- WVS3Se (P3m1), in the unit cell of TaWS3Se: r2SCAN+rVV10 net moment 0.16 μB/atom
- ZnBeMgSe3 (P3m1), [1-100]–[0001] shear strain: +2.4%: DFT-PBEsol lowest optical phonon at the zone centre (negative if imaginary) 43.01 cm⁻¹, mean electronic relative permittivity 6.040, long-wavelength refractive index (mean over directions) 2.458
- IrTiCa (P4/nmm): rev-vdW-DF2 (remark: doubtful: it includes the strain energy of another functional's geometry) energy of formation -0.55 eV/atom
- Zn2Cu2LaB (P4/mmm): AM05 volume 15.4 Å³/atom
- FeAl (Imma): WC density of states within about 0.2 eV of the Fermi level 0.803 states/eV per atom, mean Fermi velocity 2.902 10⁵ m/s, spin polarisation near the Fermi level -47.48 %, largest spin moment on one atom 1.916 μB; vs experiment: FeAl (Pm-3m): ordered moment = 0 μB (for Fe)
- Pb2SrTe3 (P-3m1): DFT-PBEsol (remark: doubtful) static permittivity 45.3
- AlErO3 (R-3c): TASK (remark: doubtful) hole mass (harmonic mean over directions) 3.667 m_e
- Bi2CdSrCs2 (P-4m2): DFT (r2SCAN) lowest optical phonon at the zone centre (negative if imaginary) 37.40 cm⁻¹
- RaAsH (R3m): DFT (r2SCAN) (remark: doubtful) static permittivity 13.5
- L10 ZnPd: DFT-PBEsol volume 13.7 Å³/atom; vs experiment: volume = 14.06 Å³/atom (diffraction)
- YSr2SbO6 (C2/m), in the unit cell of Sr2ScSbO6: hybrid DFT (HSE06) mean distance to the nearest neighbour 2.060 Å, mean distance from the Y site to its 6 nearest neighbours 2.162 Å
- BeHg2Zn2S5 (R3m): DFT-PBEsol mean electron mass 0.12 m_e
- Pt2HfSr (P4/mmm): DFT (r2SCAN) lowest optical phonon at the zone centre (negative if imaginary) 72.59 cm⁻¹
- Fe3Al2Sn (P-3m1): PET-OMat-S (machine-learned potential) shear modulus (Hill average) 79.63 GPa, Young's modulus (Hill average) 203.9 GPa, elastic constant C11 275.7 GPa, elastic constant C12 102.8 GPa, elastic constant C13 89.53 GPa, elastic constant C33 278.3 GPa
- LaFBr2 (P63/mmc), +1.5% strain applied along the [11-20] axis: r2SCAN+D3(BJ) energy relative to the unstrained cell 1.347 meV/atom, uniaxial stress, positive in tension 1.065 GPa
- Li2NaO9 (Imm2): DFT-PBEsol density of states within about 0.4 eV of the Fermi level 0.252 states/eV per atom, shear modulus (Hill average) 18.37 GPa, Young's modulus (Hill average) 47.42 GPa, highest zone-centre vibration of the computed cell 1085 cm⁻¹, energy of mixing from LiO3 and NaO3 in the Imm2 structure 1.413 meV/atom, Poisson's ratio (Hill average) 0.291
- NbLuO4 (F-43m): WC volume 30.8 Å³/atom
- MnCd2S3 (P63mc), (11-20) in-plane biaxial strain of +3%: PBEsol+DMFT (remark: not the ground state) largest lasting moment of a d shell in the paramagnet 4.829 μB, largest instantaneous moment of a d shell 4.847 μB
- ordered Cd0.25Mg0.75S0.75Se0.25 (R3m): hybrid DFT (HSE06) mean electron mass 0.24 m_e
- Cu2Si (Fm-3m): DFT (LDA) volume 13.2 Å³/atom
- ordered Si0.5Ge0.5 (P4322), +2.4% strain applied along the [001] axis: HSEsol calculated band gap 0.87 eV; vs experiment: Si0.5Ge0.5 (alloy, amorphous): optical gap = 1.43 eV (film, hydrogenated a-Si,Ge:H, about 50 at.% Ge, magnetron sputtered, Tauc plot)
- L21 SnCo2Mn, [110]–[001] shear strain: +2.25%: DFT (r2SCAN) density of states within about 0.2 eV of the Fermi level 0.434 states/eV per atom, mean Fermi velocity 4.834 10⁵ m/s, spin polarisation near the Fermi level 17.87 %, largest spin moment on one atom 3.460 μB, energy relative to the unstrained cell 2.491 meV/atom, shear stress 2.744 GPa; vs experiment: unstrained SnCo2Mn (L2_1, Fm-3m): ordered moment = 4 μB (for Mn)
- HgCd5S2Te4 (P3m1): hybrid DFT (HSE06) calculated smallest direct gap 0.736 eV, hole mass (harmonic mean over directions) 0.231 m_e
- NiAgHf2 (Amm2): DFT-PBEsol energy of formation -0.14 eV/atom
- Au3RbSi (R3m): PET-OMat-S (machine-learned potential) lowest optical phonon at the zone centre (negative if imaginary) 30.04 cm⁻¹
- PuCl3 (P63/m), (0001) in-plane biaxial strain of +4.5%: DFT (r2SCAN) net moment 1.25 μB/atom
- MgYZn2Ga (I-4m2): r2SCAN-L energy of formation -0.36 eV/atom
- Sn2MgSe3 (P-3m1): DFT-PBEsol volume 24.6 Å³/atom
- Ga2ZnLa3 (P4/mmm): DFT (LDA) energy of formation -0.46 eV/atom
- double perovskite AgKCs2F6: HSEsol (remark: doubtful: a missing or small moment may come from starting with too little spin, or none) density of states within about 0.2 eV of the Fermi level 1.015 states/eV per atom
- PdIrSi2 (Pmc21): PET-OMat-S (machine-learned potential) (remark: without LO-TO splitting) top optical phonon 411 cm-1
- CaIrAg (Imma): hybrid DFT (HSE06) density of states within about 0.2 eV of the Fermi level 0.615 states/eV per atom